* CsMg3CdP3 (space group Pmm2, #25): HSE computed lowest direct bandgap 2.114 eV
* GeH3BCl5PSn (space group P21/m, #11), under 1 GPa: HSE06+D3(BJ) computed lowest direct bandgap 2.968 eV
* GeS2 (space group I-42d, #122), uniaxial ε_[001] = +3%, ε⊥ = 0: GGA-PBEsol computed lowest direct bandgap 2.498 eV
* InGa4Al2As7 (space group R3m, #160): GGA-PBEsol computed lowest direct bandgap 0.263 eV
* C7H9N (space group Fdd2, #43), under 1 GPa: PBEsol+D3 computed lowest direct bandgap 3.958 eV
* Ag3CuS2 (space group I41/a, #88), (001) biaxial strain, ε∥ = +1.6%, ε⊥ = 0: mTASK computed lowest direct bandgap 1.798 eV; vs expt.: unstrained Ag3CuS2 (room-temperature tetragonal, I41/amd): band gap = 1.05 eV (powder, 300 K, diffuse reflectance)
* Cs4BiSbO5 (space group Cm, #8): DD-RSH-CAM computed lowest direct bandgap 5.122 eV, median energy of optical excitations 10.40 eV
* Ag2CdSiSe4 (space group Pmn21): HSE computed lowest direct bandgap 1.492 eV, median energy of optical excitations 5.919 eV
* ilmenite-type ZnSiO3 (space group R-3), +1% biaxial strain in the (10-10) plane: SG4 computed lowest direct bandgap 3.868 eV
* C28H16N2 (space group C2/c, #15): HSE06+D3(BJ) computed lowest direct bandgap 2.241 eV, mh* (harmonic average over directions) 5.674 m₀
* Ac4SiGeI4 (space group P2/m), -1.2% biaxial strain in the (001) plane: rev-vdW-DF2 computed lowest direct bandgap 0.281 eV
* orthorhombic ZnSnN2 (space group Pna21, #33): HSE06@PBE computed lowest direct bandgap 1.327 eV